In experiments on bulk HfO2 (phase not stated), the band gap is 5.9 eV. Calculations on the (100) face of HfO2 (space group Pca2_1) (10.4 Å film) with DFT-LDA yield a theoretical band gap of 3.99 eV.
With GGA-PBEsol, we obtain for a (0001) slab of Ag (about 7 Å thick, with In for the outermost Ag) a theoretical band gap of 0.00 eV.
With HSEsol, we obtain for an isolated sheet of Ga3InNa2O6 a theoretical band gap of 1.38 eV.
With GGA-PBEsol, we obtain for TaNbSb2O10 (space group P1) a theoretical band gap of 2.07 eV.
With r2SCAN meta-GGA, we obtain for the (010) surface of ZrNb2CN2 (space group Immm) (9.0 Å film) a theoretical band gap of 0.00 eV.
As measured, MgO (Fm-3m) has a band gap of 7.7 eV (rock salt). Calculations on MgO with HSE06 hybrid DFT yield a theoretical band gap of 6.59 eV.
With PBE+D3(BJ), we obtain for AlAsB5N5 (space group P1) (remark: doubtful: it relaxed to a cell whose proportions differ from the given one's by over 8%) a theoretical band gap of 0.00 eV.
Calculations on the (100) face of CNNb2 (space group Imm2) (7.4 Å film) with GGA-PBEsol yield a theoretical band gap of 0.00 eV.
Calculations on AsBi2I4S4Sb (space group Pm) with HSE06@PBE yield a theoretical band gap of 1.95 eV.
Experiment gives bulk BaS (NaCl type, Fm-3m) a band gap of 3.81 eV (single crystal, 2 K, indirect, X conduction band to Gamma valence band). Calculations on the (110) surface of rock-salt BaS (space group Fm-3m) (11.2 Å film) with GLLB-SC yield a theoretical band gap of 3.98 eV.
With GGA-PBE, we obtain for Pt9GaSn2 (space group P-3m1) a theoretical band gap of 0.00 eV.
Calculations on the (10-10) face of Ag2In3 (space group P-3m1) (4.1 Å film) with PW91 yield a theoretical band gap of 0.00 eV.
With DFT-LDA, we obtain for CdSSe2Zn2 (space group Cm) a theoretical band gap of 0.73 eV.
With r2SCAN meta-GGA, we obtain for Sc3Th (space group Pm-3m) a theoretical band gap of 0.00 eV.
Experimentally, GaSe (P63/mmc) has a band gap of 2.0 eV. Calculations on beta-GaSe (space group P6_3/mmc) with PBEsol+D3(BJ) yield a theoretical band gap of 0.80 eV.
Calculations on the (100) face of γ′-AlCu3 (8.3 Å film) with GGA-PBEsol yield a theoretical band gap of 0.00 eV.